NiAg2In3 [P3m1]; DFT (r2SCAN); volume 20 Å³ per atom
Nb3W4Mo [P4/mmm], -2% uniaxial strain along [110]; DFT (r2SCAN); volume 16 Å³ per atom
ScGeNO2 [Imma]; DFT (r2SCAN); mean electron effective mass 0.90 electron masses
Ga2Al4P3Sb3 [P-4m2], -3.6% biaxial strain in the (001) plane; hybrid DFT (HSE06); mean electron effective mass 0.27 electron masses
cubic tungsten monocarbide, on the lattice of TaC; BLYP; density of states within about 0.2 eV of the Fermi level 0.629 states/eV per atom
K3Mg2F7 [I4/mmm], -3% biaxial strain in the (001) plane; hybrid DFT (HSE06); calculated band gap 9.3 eV
Sc2GaAl3 [R-3m]; hybrid DFT (HSE06); elastic constant C33 180.4 GPa; elastic constant C44 76.37 GPa; Poisson's ratio (Hill average) 0.190; longitudinal speed of sound in a polycrystal 7.136 km/s; transverse speed of sound in a polycrystal 4.416 km/s; elastic Debye temperature 555.1 K
PuRu [Pm-3m], +0.8% uniaxial strain along [110]; PET-OMat-S (machine-learned potential); volume 19 Å³ per atom [expt.: unstrained PuRu (Pm-3m): volume = 19.03 Å³/atom (diffraction)]
titanite-type CaSi2O5 [C2/c]; v2-sregTM (remark: doubtful); hole mass (harmonic mean over directions) 2.450 m_e
Ir7Ga [Fm-3m]; PET-MAD-S 1.6 (machine-learned potential) (remark: without LO-TO splitting); highest zone-center phonon frequency 222 cm⁻¹
BiAlO3 [Pcca]; DFT (r2SCAN); volume 13 Å³ per atom
C6H3F3 [C2/c], at 6 GPa; SevenNet-l3i5+D3(BJ) (machine-learned potential) (remark: doubtful: it relaxed to a cell whose proportions differ from the given one's by over 8%); volume 8 Å³ per atom [expt.: C6H3F3 (C2/c) at ambient pressure: volume = 11.65 Å³/atom (233 K, diffraction)]
SbAlF6 [R-3]; vdW-DF3-opt1; formation energy -3.0 eV per atom
In4BNSb4 [R3m]; PET-OMat-S (machine-learned potential); bulk modulus 43 GPa
CsCl-type CsBr [Pm-3m]; G0W0+BSE; binding energy of the lowest direct exciton 0.571 eV; energy of the lowest bright exciton 6.409 eV; refractive index at 589 nm with excitons 1.767 [expt.: refractive index = 1.6984]
Sb3Te3O [P63/m]; SG4; volume 29 Å³ per atom